formula  symmetry  system  experiment  method  remark  result
wurtzite boron monoarsenide  P63mc, hexagonal  -  BAs (F-43m): volume 13.63 Å³/atom (diffraction)  GFN1-xTB (tight binding)  -  V/N 13.1 Å³ per atom
HfIrCu  Cmcm  -1.6% biaxial strain in the (010) plane  -  GGA-PBEsol  -  lowest ω_opt(Γ) (< 0 if imaginary) 84.71 cm⁻¹
CaZn2Ga2N4  Cm  -  -  r²SCAN  -  static dielectric constant ε0 20.4
barium calcium telluride (Ba2CaTe3)  P-3m1, trigonal  -  -  DFT-LDA  -  CBM effective mass 0.32 m_0
BNbO4  F-43m, cubic  -  BNbO4 (I41/amd): volume 8.81 Å³/atom (diffraction)  r²SCAN  -  V/N 18.3 Å³ per atom
Ba2O6SbY  R-3, rhombohedral  -  -  GGA-PBEsol  doubtful: the cell may not be fully relaxed  lowest ω_opt(Γ) (< 0 if imaginary) -58.28 cm⁻¹
SSe5Zr3  P3m1, trigonal  ε_biax = +1% in the (0001) plane  -  r2SCAN+D3(BJ)  -  (0001) out-of-plane strain -0.479 %
yttrium bismuth oxide (Y2BiO2)  I4/mmm, tetragonal  [100] axis strained uniaxially by +4.5%  -  HISS  -  V/N 20.4 Å³ per atom
potassium metaniobate  P4mm, tetragonal  [001] axis strained uniaxially by -2%  unstrained KNbO3 (P4mm): volume 12.98 Å³/atom (diffraction)  HSE  -  V/N 12.8 Å³ per atom
Sn4Se3Te  R-3m  +1.5% biaxial strain in the (0001) plane, other dimensions held  -  GGA-PBEsol  without LO-TO splitting  highest-frequency Γ mode without LO–TO splitting 150 cm⁻¹
Mo  Im-3m  +0.8% biaxial strain in the (111) plane  unstrained Mo (Im-3m): resistivity 5 μΩ cm (bulk), resistivity 5.17 μΩ cm (273 K), electron–phonon coupling constant 0.41 (by McMillan's formula, inverted McMillan formula from Tc and the Debye temperature)  GGA-PBEsol  -  phonon-limited in-plane resistivity ρab at 300 K 5.460 μΩ·cm; c-axis ρe-ph at 300 K 5.432 μΩ·cm; electron-phonon coupling constant λ 0.432; electron mean free path λ (300 K) 12.50 nm
SC16 gallium monoarsenide  -  -  -  WC  -  lowest ω_opt(Γ) (< 0 if imaginary) 59.97 cm⁻¹
vanadium lead oxide (VPbO2)  R-3m, rhombohedral  [1-100] axis strained uniaxially by +1%  -  CHGNet 0.3.0 (machine-learned potential)  -  strain-induced change in total energy -0.360 meV/atom; uniaxial stress (+ tensile, − compressive) -0.087 GPa
Nb-Ni-Pt compound NbNiPt  C2/c, monoclinic  ε_biax = +4.5% in the (001) plane  -  r²SCAN  -  lowest ω_opt(Γ) (< 0 if imaginary) 76.74 cm⁻¹
beryllium mercury zinc sulfide (Be3Hg2ZnS6)  P3m1, trigonal  -  -  GGA-PBEsol  -  V/N 18.3 Å³ per atom
ZnInAlS4  I-4  -1.5% biaxial strain in the (100) plane  -  DD-RSH-CAM  -  calculated smallest valence-to-conduction band gap at the same k-point 3.884 eV
molybdenum germanide (MoGe)  P213, cubic  -  -  r²SCAN  without LO-TO splitting  highest-frequency Γ mode without LO–TO splitting 304 cm⁻¹
Ti-Mo-Cu compound TiMoCu  P4/nmm, tetragonal  ε_biax = -0.75% in the (100) plane  -  r²SCAN  -  V/N 14.3 Å³ per atom
PbPtS2Se  C2/m, monoclinic  -  -  rVV10  -  E_form -0.20 eV atom⁻¹
AsGa4N2P  R3m, rhombohedral  -  -  MACE-MPA-0 (machine-learned potential)  -  lowest ω_opt(Γ) (< 0 if imaginary) 50.73 cm⁻¹
sodium gallium selenide (NaGaSe2)  I-42d, tetragonal  -  -  PET-MAD-S 1.6 (machine-learned potential)  -  E_form -1.02 eV atom⁻¹
Ba3Mg5Ge4  P-43m  -  -  DFT-LDA  -  V/N 28.3 Å³ per atom
lithium silver indium oxide (LiAg2In3O6)  C2/m, monoclinic  -  -  r²SCAN  -  E_form -1.42 eV atom⁻¹
lanthanum manganese zinc nitride (La6MnZnN2)  I4/mmm, tetragonal  ε_biax = -1.2% in the (110) plane  -  r²SCAN  -  electronic density of states near the Fermi level (within about 0.2 eV) 0.743 states/eV per atom; near-EF spin polarization -25.44 %; largest atomic spin magnetic moment 4.515 μB